First-principles data

According to DFT-r2SCAN, the (101) surface of ZrO2 [P42/nmc, No. 137] (5.9 Å film) has a specific surface energy of 1.2 J m⁻². In experiments on ZrO2 (tetragonal, P42/nmc), the mean surface energy is 0.9 J/m² (nanostructure, surface enthalpy, nanocrystalline samples, area from XRD crystallite size, oxide melt solution calorimetry).

At the LAK level, NaNCO [R3m, No. 160] (remark: doubtful: it includes the strain energy of another functional's geometry) shows a ΔEf of -1.1 eV atom⁻¹. As measured, it has a formation enthalpy of -405 kJ/mol (298.15 K, critically evaluated thermochemical data).

According to DFT-r2SCAN, a neutral O vacancy defect (VO) (next to 1 Ge) in melilite-type Ba2ZnGe2O7 (24-atom cell, from the pure elements) has a formation enthalpy of 3.6 eV.

According to DFT-r2SCAN, the (110) surface of MgTe [Fm-3m] (8.4 Å film) has a nearest-neighbor distance averaged over all atoms of 2.781 Å, a film thickness (nucleus to nucleus) of 6.750 Å and a shortest interatomic distance of 2.754 Å.

At the DFT-PBEsol level, a neutral Ga vacancy defect (VGa) (site 1 of 3) in ordered In0.5Ga0.5N [Cm, No. 8] (36-atom cell) shows a net spin magnetization integrated over the cell of 2.925 μ_B and a maximum spin magnetic moment on a single atom of 0.431 μ_B.

At the HSE06@PBE level, the (110) surface of zinc-blende GaN (9.5 Å film) shows an ionisation energy of 6.7 eV. Experimentally, GaN (P63mc) has an ionisation energy of 7.5 eV (p-type; sum of electron affinity and band gap).

According to DFT-HSE06, ScGaO3 [Cm] has a calculated widest DOS gap near the Fermi level EF of 4.671 eV and a calculated occupied-unoccupied gap of 4.671 eV.

According to vdW-DF-cx, ordered Sc0.875In0.125N [C2/m, No. 12] has a calculated widest DOS gap near the Fermi level EF of 0.435 eV and a calculated occupied-unoccupied gap of 0.435 eV.

According to DFT-PBE, neutral interstitial F (F(i)) in LiMnF3 [P6322, No. 182] (30-atom cell) (remark: not the ground state; doubtful: differences from other cells or methods may come from unequal k-meshes, smearings or other settings) has a maximum spin magnetic moment on a single atom of 3.850 μ_B.

At the PBE0@PBE level, Na4AgCl5 [Immm] shows a calculated widest DOS gap near the Fermi level EF of 5.049 eV and a calculated occupied-unoccupied gap of 5.049 eV.

According to DFT-PBE, the (110) surface of Mg2CdO3 [I4/mmm] (8.9 Å film) (remark: doubtful: it includes the strain energy of another functional's geometry) has a specific surface energy of 0.4 J m⁻².

At the r2SCAN+D3(BJ) level, NbMo2ReS8 [Pmm2] shows a crystal density of 5.623 g/cc, a nearest-neighbor distance averaged over all atoms of 2.400 Å, a lattice constant a of 3.235 Å, a lattice constant b of 11.94 Å, a c of 5.560 Å and an average distance d_avg from Mo to the 6 nearest atoms of 2.411 Å.

At the PBE+D3(BJ) level, O replacing Cl (OCl) in ZrPCl [P3m1, No. 156] (under +2.4% of biaxial strain in the (0001) plane, 1 in 9) (remark: doubtful) shows a net spin magnetization integrated over the cell of 0.991 μ_B.

At the PET-OMAD-S (machine-learned potential) level, the (110) surface of NbW4 [I4/mmm, No. 139] (6.7 Å film) shows a specific surface energy of 3.3 J m⁻².

According to DFT (LDA), In replacing Si (InSi) in 3C-SiC [F-43m, No. 216] (1 in 27) has a substitution energy of 4.5 eV.

According to PBE+D3(BJ), an atomically thin sheet of HfPtS4 [P2/m, No. 10] (2 layers) (remark: doubtful: the cells may differ in a second way, such as a distortion that only some of them made, so their differences needn't come from the stated change) has a cleavage energy of 0.3 J m⁻².